Computed values

Formula; Symmetry; System; Functional; Remark; Result; experiment
orthorhombic C2CoNi; Amm2; -; PBE; -; "density of states within about 0.2 eV of the Fermi level 0.748 states/eV per atom; mean Fermi velocity 2.599 10⁵ m/s"; -
monoclinic O4SiSn; P2_1; -; PBE0@PBE; -; calculated smallest direct gap 5.139 eV; -
orthorhombic O3SiZn; Ibam; -2.25% (001) biaxial strain; PET-OMAD-S (machine-learned potential); -; volume 13.3 Å³ per atom; unstrained O3SiZn (C2/c): volume 11.05 Å³/atom (diffraction)
tetragonal O6PbSrTi2; P4/mmm; +1% (001) biaxial strain; r2SCAN+rVV10; -; electron effective mass 0.66 electron masses; -
hexagonal BiInS2; P-6m2; -; PET-MAD-S 1.6 (machine-learned potential); -; lowest optical phonon at the zone centre (negative if imaginary) -59.74 cm⁻¹; -
BrCrO; -; two-dimensional (2D) nanosheet, under an in-plane biaxial strain of +1.5%; PBEsol; -; ionization energy 5.28 eV; -
tetragonal LaLuMgS4; I4mm; -; HSE06@PBE; -; calculated smallest direct gap 3.082 eV; -
thortveitite-type In2O7Si2; -; under biaxial strain of +2% in the (001) plane, other dimensions fixed; PBEsol; -; calculated smallest direct gap 2.509 eV; -
fct CoPt; -; FM spin arrangement; PBEsol; -; magnetic moment 1.11 μB per atom; CoPt (P4/mmm): net moment 1.2 μB/atom
Pb2HfSnO6; I4mm; at 6 GPa; LDA; -; calculated smallest direct gap 2.603 eV; -
rhombohedral AsCKO; R3m; -; LDA; -; lowest optical phonon at the zone centre (negative if imaginary) 58.72 cm⁻¹; -
Zn2SSe; P3m1; +0.5% biaxial strain in the (0001) plane; Stillinger-Weber (force field); -; "energy relative to the unstrained cell 0.432 meV/atom; mean in-plane stress, positive in tension 0.654 GPa"; -
monoclinic HfO8Ti3; C2/m; under uniaxial strain of +1.6% in the [001] direction, other dimensions fixed; GFN1-xTB (tight binding); -; calculated band gap 1.41 eV; -
rhombohedral GaInO6Sc2; R3; -0.75% (0001) biaxial strain; GLLB-SC; doubtful; hole mass (harmonic mean over directions) 2.514 m_e; -
PdNiSn2; Pmn21; -; PET-OMat-S (machine-learned potential); -; bulk modulus 98 GPa; -
tetragonal O6Sr2TiZr; P4/mmm; -; PBE; -; formation energy -3.19 eV per atom; -